First-principles data

| Formula | Symmetry | System | measured | Functional | Remark | RPBE equilibrium volume [Å3/atom] | RPBE enthalpy of formation ΔH_f at 0 K [eV/atom] |
|---|---|---|---|---|---|---|---|
| Ag3Ba2Ge5 | P-4m2, tetragonal | compare: unasked | - | RPBE | - | 24.60 | -0.301 |
| CuBa | P6_3/mmc, hexagonal | compare: elements | - | RPBE | - | 38.28 | -0.097 |
| Mo3CuTe4 | P-1, triclinic | compare: mixture | - | RPBE | - | 24.50 | -0.135 |
| InErTe2 | R-3m, rhombohedral | compare: elements | - | RPBE | 4f levels left out | 35.64 | -0.969 |
| Ru2BaSb2 | I4/mmm, tetragonal | compare: mixture | - | RPBE | - | 25.62 | -0.411 |
| BaSi2 | P6/mmm, hexagonal | compare: structure | volume = 26.87 Å³/atom (diffraction); BaSi2 (Pnma): formation enthalpy = -36.6 kcal/mol (298 K) | RPBE | - | 26.15 | -0.300 |
| Al2CaS4 | I-4, tetragonal | compare: structure | - | RPBE | - | 25.64 | -1.337 |
| HgNi | Pm-3m, cubic | compare: mixture | HgNi (P4/mmm): volume = 13.99 Å³/atom (diffraction) | RPBE | - | 16.15 | 0.379 |
| ZnPtSi | F-43m, cubic | compare: structure | - | RPBE | - | 17.10 | -0.410 |
| BaGe(BO3)2 | R-3 | compare: mixture | - | RPBE | - | 12.49 | -2.200 |
| V3CAs | Cmcm, orthorhombic | compare: mixture | volume = 12.21 Å³/atom (diffraction) | RPBE | - | 12.40 | -0.482 |
| AlCd2Li2 | R-3m, rhombohedral | compare: elements | - | RPBE | - | 19.13 | -0.166 |